| crystal | symmetry | functional | result | experiment |
|---|---|---|---|---|
| Al3Au4Sr2Ge | No. 115 | DFT-r2SCAN | states at the Fermi level 0.36 per eV per atom | - |
| CrBaF4 | No. 140 | r²SCAN+U shifted to the HSE06 gap | refractive index at 589 nm (across c) 1.53; refractive index at 589 nm (along c) 1.52 | - |
| Mg2ScLa | No. 123 | DFT-r2SCAN | reflectance (450 nm) 58 %; reflectance (550 nm) 63 %; reflectance (633 nm) 65 %; reflectance (650 nm) 65 % | - |
| Cr2Cs3Br9 | No. 194 | r²SCAN+U+rVV10 | volume 32.3 Å³ per atom | volume = 32.56 Å³/atom (diffraction) |
| Mo4Sc2Si5 | No. 72 | DFT-r2SCAN | energy of formation -0.65 eV per atom | - |
| Ti2InGa | P4/mmm | DFT-r2SCAN | colour CIELAB (L*) 75; colour CIELAB (a*) -1; colour CIELAB (b*) 3; colour CIELAB (C*) 3 | - |
| La2MnPt4Sb3 | P-4m2 | DFT-r2SCAN | energy of formation -0.99 eV per atom | - |
| K3Po2 | No. 15 | r²SCAN+rVV10 | states at the Fermi level 0.098 per eV per atom | - |
| KN3H8 | No. 20 | r²SCAN+rVV10 | energy above hull 0.0 meV/atom; cohesive energy 3.24 eV/atom; density 1.39 g/cm³ | - |
| PrCuAl | P-62m | DFT-r2SCAN | shear modulus 31.6 GPa; Young's modulus 82.9 GPa; Poisson ratio 0.31; density 6.14 g/cm³; hydrostatic bulk modulus 71.9 GPa; universal anisotropy index 0.76 | - |
| Sr3CoC3N3 | No. 176 | DFT-r2SCAN | shear modulus 27.9 GPa; Young's modulus 73.3 GPa; Poisson ratio 0.32; density 3.78 g/cm³; hydrostatic bulk modulus 66.2 GPa; universal anisotropy index 0.86 | - |
| IrBr3 | No. 12 | DFT-HSE06 | calculated band gap 2.76 eV | - |
| Sn5Rh6B2 | No. 189 | DFT-r2SCAN | field gradient Vzz (Rh) -4.17 ×10²¹ V/m²; field gradient's asymmetry (Rh) 0.59 | - |
| ZrBr2Cl6 | No. 15 | r²SCAN+rVV10 | volume 29.5 Å³ per atom | - |
| Na3CoC2O6Cl | No. 203 | r²SCAN+U | shear modulus 30.8 GPa; Young's modulus 77.9 GPa; Poisson ratio 0.26; density 2.75 g/cm³; hydrostatic bulk modulus 55.1 GPa; universal anisotropy index 0.13 | - |
| Cu2EuSb2 | No. 129 | DFT-r2SCAN | states at the Fermi level 0.41 per eV per atom | - |